At the BLYP level, LaNiBi (F-43m) shows a cell volume per atom of 27.2 Å³ per atom.
At the PBEsol level, SrAg2Zn (R3m) shows a cell volume per atom of 23.5 Å³ per atom.
At the HSE06 level, orthorhombic zinc germanium dinitride (Pna2_1) shows a cell volume per atom of 11.4 Å³ per atom. Experiment gives it a volume of 11.40 Å³/atom (diffraction).
At the r²SCAN level, Zr3Co (Cmcm) shows a cell volume per atom of 19.8 Å³ per atom. Experiment gives Zr3Co (Cmcm) a volume of 19.83 Å³/atom (diffraction).